Hf2ZrS6 (Cm), +1% uniaxial strain along [100]
functional: r2SCAN0
atomic volume: 22.7 Å³/atom

HfTiGa2Sb2 (Imma)
functional: r2SCAN+SOC
atomic volume: 20.4 Å³/atom

NaIn3P2Se2 (P-4m2)
functional: r2SCAN+D3(BJ)
atomic volume: 27.6 Å³/atom

MgPbCdSnTe4 (P2/m)
functional: HSE06 hybrid DFT
atomic volume: 30.3 Å³/atom

MoWRh4Cu2 (Cmmm)
functional: optB88-vdW
atomic volume: 14.1 Å³/atom

CsRb3Te2 (P-4m2)
functional: HSEsol
atomic volume: 51.9 Å³/atom

CsRbBr2 (P-6m2), 1 + 1 superlattice
functional: r2SCAN meta-GGA
atomic volume: 44.9 Å³/atom

chalcopyrite silver aluminium diselenide (I-42d)
functional: r2SCAN+D3(BJ)-ATM
atomic volume: 24.3 Å³/atom
measured: volume = 23.83 Å³/atom (diffraction)

Ba2HgP2 (I4/mmm)
functional: r2SCAN meta-GGA
atomic volume: 35.5 Å³/atom

LaZr2Ir2 (I4/mmm)
functional: mBEEF
atomic volume: 22.3 Å³/atom

AlB2-type calcium disilicide (P6/mmm)
functional: mBEEF
atomic volume: 20.4 Å³/atom
measured: CaSi2 (P-3m1): volume = 22.25 Å³/atom (diffraction)

Cd3Zn3S2Se4 (P3m1), -0.8% uniaxial strain along [1-100]
functional: DFT (PBEsol)
atomic volume: 24.0 Å³/atom

Ba4P2IBr (P2/m)
functional: DFT (PBEsol)
atomic volume: 37.8 Å³/atom

CaAl2S4 (calcium thioaluminate) (Cccm)
functional: DFT-LDA
atomic volume: 20.6 Å³/atom

YNbN2 (R-3m)
functional: r2SCAN+SOC
atomic volume: 12.3 Å³/atom

ZrSnO4 (Cmmm), 1 + 1 superlattice
functional: rigid-ion Morse (force field)
atomic volume: 12.4 Å³/atom

Zn5Ag (P4/mmm)
functional: DFT-LDA
atomic volume: 13.9 Å³/atom

Ga3AlN2P2 (P3m1)
functional: PET-OMat-S (machine-learned potential)
atomic volume: 15.8 Å³/atom

LuScTe2BrCl (Pmm2), -1.5% biaxial strain in the (001) plane
functional: PET-OMAD-S+D3(BJ) (machine-learned potential)
atomic volume: 27.6 Å³/atom

MgCdZnTe2Se (C2)
functional: OFR2
atomic volume: 29.4 Å³/atom

Ge5SSeTe3 (Cm), -2% biaxial strain in the (001) plane
functional: DFT-LDA
atomic volume: 23.2 Å³/atom

SrMo2Si2C (P4/mmm)
functional: rVV10
atomic volume: 16.9 Å³/atom

Na2AcLuTe4 (P2/m)
functional: r2SCAN meta-GGA
atomic volume: 34.0 Å³/atom

Ba3Au2Zn2As4 (P-3m1), -1.5% uniaxial strain along [1-100]
functional: r2SCAN+D4
atomic volume: 25.8 Å³/atom